First-principles data

Crystal	Symmetry	System	measured	Functional	Remark	Result
Ti4CuAl5	P-6m2	-	-	DFT-PBEsol	-	volume 15.6 Å³ per atom
Heusler FeCo2Ga	-	-	saturation moment per atom 1.29 μB	DFT (r2SCAN)	-	magnetic moment 1.29 μB per atom
Ga2AlSb3	P3m1	-	-	PBEsol on HSE06 bands+SOC	-	electron mobility at 300 K (mean over directions) 19670 cm²/(V s); electron mobility at 300 K (in the basal plane) 20480 cm²/(V s); electron mobility at 300 K (along c) 18050 cm²/(V s)
Cd2Ga2O5	R3m	-	-	hybrid DFT (HSE06)	-	electron effective mass 0.22 electron masses
Sr3Ca3Pt3Ag2Au	C2	+2.4% biaxial strain in the (100) plane, other dimensions held	-	PET-OMat-S (machine-learned potential)	without LO-TO splitting	highest zone-center phonon 165 cm⁻¹
Cd3ZnS3Te	P3m1	-3% biaxial strain in the (0001) plane	-	PET-OMat-S (machine-learned potential)	without LO-TO splitting	highest zone-center phonon 310 cm⁻¹
Li2AgAuSnS4	I222	-	-	hybrid DFT (HSE06)	-	calculated band gap 1.88 eV
beta-PtO2	Pnnm	-	-	DFT (r2SCAN)	-	volume 10.8 Å³ per atom
Ba2CdS3	Immm	-	-	hybrid DFT (HSE06)	-	calculated smallest direct gap 2.776 eV
CdNS3	R-3	-	-	HSE06+D3(BJ)	-	calculated band gap 0.00 eV
copper(I) tetracyanoborate	P-43m	+2.4% biaxial strain in the (111) plane, other dimensions held	-	r2SCAN+D3(BJ)	-	calculated band gap 3.35 eV
Li4Cu	I4/mmm	-	-	r2SCAN+SOC	-	density of states within about 0.2 eV of the Fermi level 0.383 states/eV per atom
Sn2Sc2Se5	P-3m1	-	-	SOGGA	-	density of states within about 0.2 eV of the Fermi level 0.084 states/eV per atom
Rh3In	Pm-3m	on the lattice of Pt3In	-	vdW-DF	-	calculated band gap 0.00 eV
CaNiCu	Imma	-	-	DFT-PBEsol	without LO-TO splitting	highest zone-center phonon 235 cm⁻¹
Sr4SbPBr2	I-4m2	at 1 GPa	-	DFT (r2SCAN)	-	lowest optical phonon at the zone centre (negative if imaginary) 43.70 cm⁻¹; mean electronic relative permittivity 5.630; long-wavelength refractive index (mean over directions) 2.373
alpha-gallium(III) oxide	R-3c	-	Ga2O3 (alpha, corundum, R-3c): static permittivity 18.01 (film, along c, 300 K, infrared ellipsometry with LST relation)	DFT-PBEsol	-	static dielectric constant 15.0
Ga2Al2P3Sb	C2	at 6 GPa	-	DD-RSH-CAM	-	calculated smallest direct gap 1.694 eV
KLaSSe	R3m	-	-	PET-OMat-S (machine-learned potential)	-	volume 31.1 Å³ per atom
ordered Si0.5Ge0.5	P4_322	+1.2% uniaxial strain along [001]	-	DFT (r2SCAN)	-	lattice constant a 5.530 Å; lattice constant c 5.613 Å; density 3.897 g/cm³; mean distance to the nearest neighbour 2.389 Å; shortest distance from Ge to its first shell of neighbours 2.406 Å; longest distance from Ge to its first shell of neighbours 2.443 Å
Ni2SnPbO6	R3	-	-	r2SCAN+rVV10	-	volume 11.4 Å³ per atom
ordered Sc0.5Ga0.5N	R3m	-	-	DFT (LDA)	doubtful: it includes the strain energy of another functional's geometry	formation energy -1.35 eV per atom
Pb3ZnSe2Te2	R3m	-	-	DFT (r2SCAN)	-	calculated smallest direct gap 1.152 eV
ordered Hf0.5Ti0.5Zn	P4mm	on the lattice of HfTiAg2	-	DFT (r2SCAN)	doubtful: differences from other cells or methods may come from unequal k-meshes, smearings or other settings; without LO-TO splitting	highest zone-center phonon 230 cm⁻¹
RbTlCuAuI4	C2	+1% uniaxial strain along [100]	-	DFT-PBEsol	-	lowest optical phonon at the zone centre (negative if imaginary) 19.39 cm⁻¹
FeRh3Al2	P4/mmm	-	-	DFT (LDA)	doubtful: it includes the strain energy of another functional's geometry	formation energy -0.70 eV per atom
stannite-type copper zinc germanium sulfide	-	-1.5% biaxial strain in the (001) plane	unstrained Cu2ZnGeS4 (stannite, I-42m): band gap 2.25 eV (300 K, direct)	hybrid DFT (HSE06)	-	calculated band gap 1.77 eV
SnZrF6	R-3	-	-	hybrid DFT (HSE06)	-	calculated smallest direct gap 5.565 eV
TaMnRh2	P4/mmm	-	-	DFT (r2SCAN)	doubtful: it relaxed to a cell whose proportions differ from the given one's by over 8%	magnetic moment 0.98 μB per atom
TiCoBi	F-43m	-	-	PET-OMAD-S (machine-learned potential)	without LO-TO splitting	highest zone-center phonon 235 cm⁻¹
PdAuAgIn2	P3m1	-	-	DFT (r2SCAN)	-	density 10.53 g/cm³; mean distance to the nearest neighbour 2.774 Å; lattice constant a 4.555 Å; lattice constant c 5.628 Å; mean distance from the Pd site to its 11 nearest neighbours 2.909 Å
NaLi2AgI4	I-42m	-4.5% uniaxial strain along [110]	-	DFT-PBEsol	-	volume 34.5 Å³ per atom